DFT results

cubic thallium manganese chloride, In_Mn, sublattice concentration 1/6
functional: N12
calculated HOMO-LUMO gap: 0.000 eV

K₂MnH₆ (Fm3̄m, cubic), (110)-oriented surface, 5.7 Å thick film
functional: r2SCAN+rVV10
maximum local spin moment: 2.556 μB

NbIr (Pmma, orthorhombic), Zn_Ir (site 1 of 2), sublattice concentration 1/12
functional: r2SCAN+D3(BJ)-ATM+SOC
remark: doubtful: it includes the strain energy of another functional's geometry
substitution energy E_sub: 1.0 eV

FrK₂NbO₄ (I4̄2m, tetragonal), neutral V_Fr, 32-atom simulation cell, with respect to the elemental phases
functional: PBEsol
E_form: 3.9 eV

Fe₄Co₅Al₃ (Imm2, orthorhombic)
functional: PET-OMat-S (machine-learned potential)
bulk modulus B: 202 GPa

WCr₂, thin film exposing the (001) face, roughly 13 Å in thickness, outermost Cr sites occupied by V
functional: r2SCAN
remark: doubtful
density of states within about 0.2 eV of the Fermi energy: 0.544 states/eV per atom
spin polarization near EF: 33.88 %
maximum local spin moment: 1.816 μB

Ta₃IrRh₂ (P4/mmm, tetragonal), (101)-oriented surface, 11.0 Å thick film
functional: PBEsol
density of states within about 0.2 eV of the Fermi energy: 0.734 states/eV per atom

Ba₂YPd₃Sb₄ (C222, orthorhombic), Pb_Sb (site 2 of 3), sublattice concentration 1/12
functional: PBEsol
density of states within about 0.4 eV of the Fermi energy: 0.396 states/eV per atom

BaPtZn₃ (I4mm, tetragonal)
functional: LDA
density of states within about 0.4 eV of the Fermi energy: 0.486 states/eV per atom

HfTiN (P3m1, trigonal), (112̄0)-oriented surface, 15.5 Å thick film
functional: r2SCAN
E_surf: 2.4 J m-2

Y₂Ni₂Sn, thin film exposing the (010) face, roughly 11 Å in thickness, outermost Ni sites occupied by Au
functional: rMS-RPBEl
calculated bandgap: 0.0 eV

KAgSe (P4/nmm, tetragonal), (100)-oriented surface, 8.9 Å thick film
functional: HSEsol
conduction band minimum below the vacuum level: 2.6 eV

ScPd₆Ga₂ (C2/m, monoclinic), (110)-oriented surface, 7.7 Å thick film
functional: HSE06
density of states within about 0.2 eV of the Fermi energy: 0.403 states/eV per atom

Pt₂Ag₃ (I4/mmm, tetragonal), (101)-oriented surface, 5.5 Å thick film
functional: r2SCAN+SOC
WF: 4.7 eV

Mg3Zn4S2Se5 (R3m), neutral Mg vacancy (next to 3 S and 1 Se), 42-atom cell
functional: HSE12s
calculated widest DOS gap near the Fermi level EF: 2.525 eV
calculated HOMO-LUMO gap: 0.000 eV
total spin moment per cell: 2 μB
maximum local spin moment: 0.502 μB

NbWS4 (R3m)
functional: r2SCAN+D3(BJ)
a-axis length: 3.247 Å
c: 72.98 Å

TaNb4Mn5 (P4/mmm), (101) surface, 8.9 Å film
functional: N12
density of states within about 0.2 eV of the Fermi energy: 0.821 states/eV per atom

CaZn₂Al₂ (I4/mmm, tetragonal)
functional: PBEsol
mean atomic volume: 19 Å³/atom

Ag₄Al₃ (R3, rhombohedral)
functional: PET-MAD-S 1.6 (machine-learned potential)
mean atomic volume: 16 Å³/atom

Ba2CuSi2O7 (P-421m), S substituting for O (site 1 of 3), 1 in 28
functional: r2SCAN
total spin moment per cell: 4 μB
maximum local spin moment: 0.691 μB

scrutinyite-type tin dioxide
functional: r2SCAN
mean atomic volume: 12 Å³/atom
experiment: SnO2 (P42/mnm): volume 11.92 Å³/atom (diffraction)

SrIrSi₂Ge (Fmm2, orthorhombic)
functional: rMS-RPBEl
calculated bandgap: 0.0 eV

V3Fe (Pm-3n), Zn substituting for Fe, 1 in 8
functional: r2SCAN
density of states within about 0.4 eV of the Fermi energy: 0.792 states/eV per atom

MnCu2Ga (Fm-3m), (110) surface, 6.2 Å film
functional: BEEF-vdW
remark: doubtful: it includes the strain energy of another functional's geometry
E_surf: 1.2 J m-2

Zr₂Rh₂In (P4/mbm, tetragonal), neutral In_Rh, 30-atom simulation cell, with respect to the elemental phases
functional: r2SCAN
remark: doubtful
E_form: 1.3 eV

PdCuBr6 (C2/m), sheet, 1 layer
functional: rVV10
maximum local spin moment: 0.433 μB

Ca₂Bi₂O₇ (Imma, orthorhombic), As_Bi (site 1 of 2), sublattice concentration 1/8
functional: HISS
calculated widest DOS gap near the Fermi level EF: 2.309 eV
calculated HOMO-LUMO gap: 2.309 eV

KNaZnSe₂ (C2/c, monoclinic), (001)-oriented surface, 10.8 Å thick film
functional: r2SCAN+D3(BJ)
conduction band minimum below the vacuum level: 2.2 eV

Hf₃Cu₆Ga₅ (C2/m, monoclinic), neutral V_Ga (5-fold site), 28 atoms per supercell
functional: r2SCAN
average outward movement of the atoms coordinating the defect site: -0.134 Å
largest host-atom relaxation distance: 0.381 Å

GaAl5GeBN8 (P1), close pair
functional: rSCAN
remark: doubtful: it includes the strain energy of another functional's geometry
pair interaction energy E_int (negative values indicate attraction): -1.015 eV

CsScCdCl₆ (P312, trigonal), neutral Cd_Cl, 27-atom simulation cell, with respect to the elemental phases
functional: PBEsol
E_form: 4.3 eV

Ba5ZnIn2, (010) film, about 7 Å thick (on the ordered crystal's own axes), with Ca for the outermost Ba
functional: HSE06
WF: 2.8 eV